Simulation summary

Q: What does BEEF-vdW give for HfPtSSe3 (space group Pm)?
A: The calculated band-gap energy is 0.52 eV.

Q: What does WC give for V7Mo2 (space group C2/m) (at a pressure of 6 GPa)?
A: The calculated band-gap energy is 0.00 eV.

Q: What does GGA-PBEsol give for Mn3FeCo2Ni6 (space group Pmm2) (at the lattice parameters of Mn3FePt2Ni6)?
A: The calculated band-gap energy is 0.00 eV.

Task: estimate the GGA-PBEsol result for PuCoC2 (space group Amm2) (+2.25% equibiaxial strain in (001), other strain components zero).
Answer: calculated band-gap energy 0.00 eV

Task: estimate the HSE result for Sn (space group P43212).
Answer: calculated band-gap energy 0.46 eV
In the lab, Sn (α, Fd-3m) shows a band gap of 0.0 eV (300 K).

Task: estimate the HSE result for Ni5Ga3 (space group Cmmm).
Answer: calculated band-gap energy 0.00 eV

Task: estimate the LDA result for HgPbF6 (space group R-3) (at the lattice parameters of HgRhF6).
Answer: calculated band-gap energy 1.45 eV

Task: estimate the HSE result for Y2S3 (space group Fddd) (at the lattice parameters of Sc2S3).
Answer: calculated band-gap energy 1.85 eV
As measured, unstrained Y2S3 (monoclinic, P21/m) has a band gap of 2.58 eV.

Q: What does r²SCAN+rVV10 give for C10H6Cl2N2S2 (space group P-1) (at a pressure of 4 GPa)?
A: The calculated band-gap energy is 2.20 eV.

Q: What does HSE give for hexagonal ZnTe (space group P6_3mc) (+2% strain applied along the [11-20] axis)?
A: The calculated band-gap energy is 2.09 eV.
In experiments on ZnTe (P63mc), the band gap is 2.3 eV (nanostructure, micro-photoluminescence of single nanowires at room temperature).

Q: What does r²SCAN+rVV10 give for PSnF7 (space group P-1)?
A: The calculated band-gap energy is 5.45 eV.

Q: What does HSE give for tetragonal WO3 (space group P4/ncc) (+0.75% strain applied along the [001] axis)?
A: The calculated band-gap energy is 2.18 eV.
In the lab, unstrained WO3 (P21/c) shows a band gap of 2.8 eV (approximate).